Relaxed structures from a DFT study of B on P's site in AlP (F-43m); neutral

They can include metastable forms, forms that only their symmetry keeps from distorting, and reference structures, such as a clean host or a free molecule. Many lattices were held, and may come from another functional.

A supercell with the defect (32 Al, 1 B and 31 P atoms, net moment 2 μB), relaxed in r2SCAN:
64
Lattice="0 10.945 0 -10.945 0 0 0 0 10.945" pbc="T T T"
Al -5.492 0.003 0.012
Al -10.81 0.136 0.005
Al -8.345 2.601 0.005
Al -2.717 2.734 0.012
Al -10.942 5.453 0.012
Al -5.496 5.45 0.006
Al -8.212 8.228 0.012
Al -2.714 8.232 0.006
P -6.905 4.041 1.34
P -1.305 9.641 1.34
B -9.577 1.368 1.368
P -4.105 1.368 1.368
P -1.305 4.041 1.396
P -9.577 6.841 1.368
P -4.105 6.841 1.368
P -6.905 9.641 1.396
Al -2.717 0.003 2.724
Al -8.345 0.136 2.731
Al -10.81 2.601 2.731
Al -5.492 2.734 2.724
Al -2.714 5.45 2.73
Al -8.212 5.453 2.724
Al -10.942 8.228 2.724
Al -5.496 8.232 2.73
P -6.854 1.379 4.108
P -1.355 1.358 4.108
P -9.567 4.091 4.108
P -4.111 4.102 4.089
P -6.844 6.834 4.089
P -1.366 6.847 4.089
P -9.588 9.59 4.108
P -4.098 9.58 4.089
Al -8.198 2.747 5.491
Al -2.738 2.739 5.46
Al -5.47 5.476 5.465
Al -0.003 5.474 5.46
Al -8.206 8.208 5.46
Al -2.739 8.206 5.465
Al -5.472 10.942 5.46
Al -0.011 10.934 5.492
P -9.577 1.368 6.84
P -4.105 1.368 6.84
P -1.38 4.116 6.827
P -9.577 6.841 6.84
P -4.105 6.841 6.84
P -6.83 9.566 6.827
P -6.83 4.116 6.854
P -1.38 9.566 6.854
Al -5.472 2.739 8.221
Al -0.011 2.747 8.189
Al -8.206 5.474 8.221
Al -2.739 5.476 8.216
Al -5.47 8.206 8.216
Al -0.003 8.208 8.221
Al -8.198 10.934 8.189
Al -2.738 10.942 8.221
P -6.854 1.358 9.573
P -1.355 1.379 9.573
P -9.588 4.091 9.573
P -4.098 4.102 9.592
P -6.844 6.847 9.592
P -1.365 6.834 9.592
P -9.567 9.59 9.573
P -4.111 9.58 9.592

A supercell with the defect (108 Al, 1 B and 107 P atoms, net moment 2 μB), relaxed in r2SCAN:
216
Lattice="0 16.4175 0 -16.4175 0 0 0 0 16.4175" pbc="T T T"
Al -10.972 0.006 0.003
Al -5.468 0.005 0.005
Al -16.281 0.136 0.014
Al -8.215 2.733 0.003
Al -2.713 2.735 0.008
Al -16.411 5.445 0.003
Al -10.985 5.432 0
Al -5.467 5.467 0.004
Al -13.685 8.202 0.003
Al -8.218 8.2 0.005
Al -2.73 8.202 0.004
Al -16.413 10.95 0.005
Al -10.95 10.951 0.004
Al -5.462 10.955 0.005
Al -13.682 13.705 0.008
Al -8.216 13.687 0.004
Al -2.695 13.723 0.005
P -12.386 4.032 1.338
P -1.294 15.124 1.348
B -15.025 1.393 1.367
P -9.59 1.368 1.367
P -4.093 1.368 1.369
P -1.294 4.03 1.392
P -6.841 4.101 1.368
P -15.049 6.828 1.367
P -9.6 6.817 1.36
P -4.081 6.816 1.374
P -12.317 9.576 1.368
P -6.84 9.577 1.367
P -1.365 9.576 1.368
P -15.05 12.325 1.369
P -9.601 12.337 1.374
P -4.08 12.337 1.362
P -12.388 15.123 1.392
P -6.841 15.053 1.368
Al -8.215 0.005 2.731
Al -2.714 0.003 2.734
Al -13.835 0.13 2.732
Al -16.288 2.583 2.732
Al -10.975 2.732 2.726
Al -5.468 2.732 2.732
Al -13.685 5.443 2.726
Al -2.695 5.431 2.735
Al -8.217 5.466 2.731
Al -16.413 8.202 2.731
Al -10.951 8.2 2.731
Al -5.464 8.199 2.732
Al -13.685 10.949 2.732
Al -8.219 10.954 2.732
Al -2.732 10.951 2.732
Al -16.415 13.703 2.734
Al -10.986 13.722 2.735
Al -5.467 13.686 2.732
P -12.339 1.375 4.106
P -6.842 1.368 4.099
P -1.355 1.356 4.118
P -15.042 4.079 4.106
P -9.592 4.098 4.093
P -4.097 4.097 4.101
P -12.319 6.826 4.093
P -6.843 6.837 4.096
P -1.361 6.832 4.101
P -15.05 9.576 4.099
P -9.581 9.574 4.096
P -4.102 9.577 4.097
P -12.321 12.321 4.101
P -6.84 12.315 4.097
P -1.366 12.323 4.096
P -15.061 15.063 4.118
P -9.586 15.057 4.101
P -4.095 15.052 4.096
Al -10.96 0 5.467
Al -5.468 0 5.464
Al -13.674 2.744 5.495
Al -8.216 2.735 5.462
Al -2.728 2.735 5.473
Al -10.946 5.471 5.468
Al -5.47 5.47 5.464
Al 0 5.457 5.467
Al -13.682 8.202 5.462
Al -8.209 8.209 5.466
Al -2.734 8.205 5.464
Al -10.947 10.947 5.464
Al -5.474 10.944 5.467
Al 0 10.949 5.464
Al -13.683 13.69 5.473
Al -8.212 13.683 5.464
Al -2.737 13.68 5.471
Al -0.012 16.406 5.5
P -9.583 1.368 6.834
P -4.103 1.366 6.837
P -6.844 4.103 6.831
P -1.369 4.104 6.845
P -15.049 6.835 6.834
P -9.577 6.841 6.836
P -4.106 6.841 6.834
P -12.314 9.573 6.831
P -6.841 9.576 6.837
P -1.368 9.578 6.832
P -15.051 12.314 6.837
P -9.577 12.312 6.834
P -4.107 12.311 6.838
P -12.314 15.049 6.845
P -6.839 15.049 6.832
P -15.051 1.367 6.851
P -12.305 4.112 6.854
P -1.38 15.038 6.859
Al -13.681 0 8.214
Al -8.207 0 8.202
Al -2.744 -0.002 8.215
Al -10.939 2.738 8.213
Al -5.476 2.736 8.202
Al 0 2.736 8.214
Al -13.68 5.479 8.213
Al -8.207 5.473 8.204
Al -2.739 5.475 8.207
Al -10.944 8.211 8.204
Al -5.472 8.209 8.207
Al 0 8.21 8.202
Al -13.682 10.942 8.202
Al -8.209 10.945 8.207
Al -2.737 10.943 8.207
Al -10.942 13.678 8.207
Al -5.475 13.681 8.207
Al -0.002 13.673 8.215
P -12.309 1.368 9.577
P -6.84 1.368 9.577
P -1.373 1.368 9.577
P -15.05 4.109 9.577
P -9.57 4.106 9.58
P -4.111 4.106 9.572
P -12.311 6.848 9.58
P -6.841 6.841 9.576
P -1.37 6.847 9.573
P -15.05 9.578 9.577
P -9.576 9.577 9.576
P -4.105 9.577 9.578
P -12.311 12.306 9.572
P -6.841 12.312 9.578
P -1.37 12.307 9.583
P -15.05 15.045 9.577
P -9.57 15.047 9.573
P -4.111 15.047 9.583
Al -10.937 -0.001 10.94
Al 0.001 0.001 10.94
Al -13.68 2.738 10.939
Al -2.743 2.738 10.94
Al -10.941 5.476 10.944
Al -5.474 5.474 10.948
Al -0.001 5.48 10.94
Al -8.208 8.21 10.947
Al -2.736 8.212 10.949
Al -10.944 10.943 10.948
Al -5.472 10.946 10.948
Al -13.679 13.675 10.94
Al -8.206 13.681 10.949
Al -2.738 13.68 10.949
Al -5.473 0 10.954
Al -8.205 2.736 10.95
Al -13.681 8.212 10.95
Al 0 10.944 10.954
P -15.048 1.369 12.303
P -9.578 1.368 12.315
P -4.098 1.37 12.321
P -12.311 4.106 12.306
P -6.838 4.104 12.321
P -1.378 4.114 12.297
P -15.05 6.84 12.315
P -9.575 6.842 12.318
P -4.105 6.842 12.317
P -12.313 9.58 12.321
P -6.84 9.577 12.317
P -1.367 9.575 12.323
P -15.048 12.319 12.321
P -9.575 12.312 12.317
P -4.104 12.313 12.321
P -12.303 15.04 12.297
P -6.842 15.05 12.323
P -1.366 15.052 12.312
Al -8.215 0.001 13.69
Al -2.72 0.002 13.689
Al -10.953 2.737 13.679
Al -5.467 2.736 13.691
Al -0.005 2.751 13.656
Al -13.68 5.465 13.679
Al -8.21 5.472 13.689
Al -2.736 5.473 13.684
Al -10.946 8.207 13.689
Al -5.472 8.211 13.688
Al 0.001 8.203 13.69
Al -8.207 10.945 13.688
Al -2.733 10.95 13.691
Al -13.681 10.95 13.691
Al -16.415 13.698 13.689
Al -10.944 13.682 13.684
Al -5.468 13.685 13.691
Al -13.667 16.413 13.656
P -12.326 1.364 15.035
P -1.342 1.383 15.049
P -15.054 4.092 15.035
P -15.034 15.076 15.049
P -6.841 1.368 15.055
P -9.584 4.099 15.051
P -4.093 4.101 15.059
P -12.319 6.834 15.051
P -6.839 6.839 15.057
P -1.363 6.828 15.059
P -15.049 9.577 15.055
P -9.579 9.579 15.057
P -4.1 9.577 15.058
P -12.317 12.324 15.059
P -6.841 12.317 15.058
P -1.359 12.324 15.055
P -9.589 15.054 15.059
P -4.094 15.058 15.055
Al -13.824 2.593 16.413

A supercell with the defect (32 Al, 1 B and 31 P atoms, net moment 2 μB), relaxed in HSE06 with r2SCAN's correction to the forces for the k-mesh:
64
Lattice="0 10.9393 0 -10.9393 0 0 0 0 10.9393" pbc="T T T"
Al -5.487 -0.001 0.016
Al -2.71 2.73 0.013
Al -5.495 5.444 0.008
Al -0.001 5.452 0.016
Al -8.209 8.23 0.013
Al -2.708 8.231 0.006
P -6.913 4.027 1.34
P -1.293 9.646 1.329
B -9.605 1.334 1.381
P -4.101 1.367 1.368
P -1.297 4.032 1.402
P -9.572 6.838 1.368
P -4.103 6.836 1.367
P -6.907 9.642 1.402
Al -2.708 0.004 2.717
Al -5.486 2.732 2.723
Al -2.709 5.448 2.726
Al -8.207 5.453 2.723
Al -10.935 8.232 2.717
Al -5.492 8.23 2.726
Al -8.327 0.148 2.75
Al -10.791 2.613 2.75
P -6.842 1.383 4.118
P -1.352 1.357 4.108
P -9.556 4.097 4.118
P -4.109 4.101 4.086
P -6.839 6.83 4.086
P -1.363 6.847 4.083
P -9.582 9.587 4.108
P -4.092 9.576 4.083
Al -8.189 2.75 5.495
Al -2.737 2.739 5.456
Al -5.466 5.474 5.463
Al -0.002 5.477 5.457
Al -8.2 8.202 5.456
Al -2.738 8.202 5.459
Al -5.463 10.937 5.457
Al -0.012 10.927 5.491
P -9.572 1.367 6.837
P -4.105 1.367 6.838
P -1.382 4.117 6.82
P -9.572 6.834 6.838
P -4.103 6.837 6.838
P -6.822 9.557 6.82
P -6.824 4.115 6.858
P -1.382 9.557 6.85
Al -5.468 2.737 8.221
Al -0.019 2.745 8.178
Al -8.202 5.471 8.221
Al -2.74 5.472 8.212
Al -5.467 8.2 8.212
Al -0.003 8.199 8.212
Al -8.195 10.921 8.178
Al -2.74 10.936 8.212
P -6.856 1.347 9.57
P -1.364 1.376 9.555
P -9.593 4.083 9.57
P -4.096 4.097 9.593
P -6.843 6.843 9.593
P -1.366 6.828 9.588
P -9.563 9.575 9.555
P -4.111 9.573 9.588
Al -10.791 0.148 10.906
Al -8.339 2.601 10.929

A supercell with the defect (32 Al, 1 B and 31 P atoms, net moment 2 μB), relaxed in PBEsol with r2SCAN's correction to the forces for the k-mesh:
64
Lattice="0 10.9427 0 -10.9427 0 0 0 0 10.9427" pbc="T T T"
Al -5.486 0.01 0
Al -2.721 2.728 0.002
Al -10.932 5.456 0
Al -5.478 5.464 -0.001
Al -8.215 8.222 0.002
Al -2.731 8.212 -0.001
Al -10.843 0.1 0.144
Al -8.315 2.627 0.113
B -9.567 1.376 1.316
P -4.104 1.368 1.369
P -6.856 4.087 1.351
P -1.32 4.059 1.377
P -9.575 6.839 1.369
P -4.105 6.838 1.372
P -6.884 9.622 1.377
P -1.358 9.585 1.363
Al -8.341 0.137 2.639
Al -10.806 2.601 2.639
Al -2.727 0.001 2.733
Al -5.48 2.742 2.726
Al -8.201 5.462 2.726
Al -2.715 5.452 2.732
Al -10.941 8.216 2.733
Al -5.491 8.228 2.732
P -6.865 1.374 4.08
P -1.336 1.373 4.074
P -9.569 4.077 4.08
P -4.098 4.1 4.101
P -6.843 6.844 4.101
P -1.363 6.835 4.1
P -9.569 9.607 4.074
P -4.108 9.58 4.1
Al -5.488 0 5.459
Al 0 0 5.464
Al -8.205 2.738 5.475
Al -2.718 2.73 5.455
Al -5.47 5.472 5.466
Al 0 5.455 5.459
Al -8.213 8.224 5.455
Al -2.738 8.205 5.466
P -9.577 1.366 6.842
P -4.102 1.369 6.836
P -6.834 4.109 6.845
P -1.362 4.093 6.841
P -9.573 6.84 6.836
P -4.103 6.839 6.84
P -6.849 9.581 6.841
P -1.369 9.573 6.838
Al -8.215 0.005 8.225
Al -10.938 2.728 8.225
Al -5.478 2.733 8.22
Al -8.209 5.465 8.22
Al -2.733 5.465 8.205
Al -5.477 8.209 8.205
Al -0.005 8.214 8.217
Al -2.729 10.938 8.217
P -1.343 1.348 9.604
P -6.862 1.38 9.595
P -9.562 4.081 9.595
P -4.098 4.101 9.58
P -6.842 6.845 9.58
P -1.366 6.832 9.579
P -9.595 9.6 9.604
P -4.111 9.576 9.579
